Calculated properties

## tetragonal Ni9CoFe2 (P4/mmm)
r2SCAN meta-GGA results
formation enthalpy: -0.1 eV atom⁻¹

## NbIrSi (P-62m)
MACE-MPA-0 (machine-learned potential) results
formation enthalpy: -0.8 eV atom⁻¹

## tetragonal Au3NiTi4 (P4/mmm)
r2SCAN meta-GGA results
formation enthalpy: -0.4 eV atom⁻¹

## rhombohedral BiY3O6 (R-3)
MACE-MPA-0 (machine-learned potential) results
formation enthalpy: -3.1 eV atom⁻¹

## tetragonal PdCoMn2 (P4/mmm)
PET-OMat-S (machine-learned potential) results
formation enthalpy: -0.1 eV atom⁻¹

## tetragonal Zn4SrGe3 (P4/mmm)
r2SCAN meta-GGA results
formation enthalpy: -0.2 eV atom⁻¹

## orthorhombic lanthanum ferrite (Imma)
DFT (PBEsol) results
formation enthalpy: -2.5 eV atom⁻¹
expt.: LaFeO3 (Pnma): formation enthalpy = -1351 kJ/mol (compiled experimental thermochemistry)

## LaAu2SbAs (P4/nmm)
DFT (PBEsol) results
formation enthalpy: -0.6 eV atom⁻¹

## triclinic C10H8Br2Cl2N2Pd (P-1)
rVV10 results
formation enthalpy: -0.2 eV atom⁻¹

## monoclinic HZO (Pc)
r2SCAN meta-GGA results
formation enthalpy: -3.8 eV atom⁻¹

## tetragonal ZrGe5As8 (I-4)
r2SCAN meta-GGA results
formation enthalpy: 0.0 eV atom⁻¹

## orthorhombic SrAsP (Pna21)
r2SCAN meta-GGA results
formation enthalpy: -0.8 eV atom⁻¹

## monoclinic FeTiB2 (P21/c)
DFT (PBEsol) results
formation enthalpy: -0.6 eV atom⁻¹

## cubic ZnRu2Mn (Fm-3m)
r2SCAN meta-GGA results
remark: not the ground state; doubtful
formation enthalpy: -0.1 eV atom⁻¹

## In2C3N6 (C2/m)
DFT-LDA results
remark: doubtful: it includes the strain energy of another functional's geometry
formation enthalpy: 0.0 eV atom⁻¹

## Ag5PO4F2 (Amm2)
HSE06 hybrid DFT results
formation enthalpy: -1.2 eV atom⁻¹

## cubic AlIrTaLi (F-43m)
r2SCAN meta-GGA results
formation enthalpy: -0.7 eV atom⁻¹

## trigonal CrVTiN3 (P3m1)
MACE-MPA-0 (machine-learned potential) results
formation enthalpy: -1.1 eV atom⁻¹

## monoclinic Ca2SiTe4 (P21/m)
revTPSS results
remark: doubtful: it includes the strain energy of another functional's geometry
formation enthalpy: -0.9 eV atom⁻¹

## tetragonal BiNi6Sc (P4/mmm)
HSE06 hybrid DFT results
remark: doubtful: it includes the strain energy of another functional's geometry
formation enthalpy: -0.1 eV atom⁻¹

## Mn4AlC2As (P-6m2), spins ferromagnetic
RPA@PBEsol results
remark: doubtful: it includes the strain energy of another functional's geometry
formation enthalpy: -0.1 eV atom⁻¹

## orthorhombic NiBa4AsO8 (Cmmm)
DFT (PBEsol) results
formation enthalpy: -2.2 eV atom⁻¹

## monoclinic Ru2Co5 (C2/m)
DFT (PBEsol) results
formation enthalpy: 0.1 eV atom⁻¹

## tetragonal RhCoHf2 (P4/mmm)
RPA@r²SCAN results
formation enthalpy: -0.6 eV atom⁻¹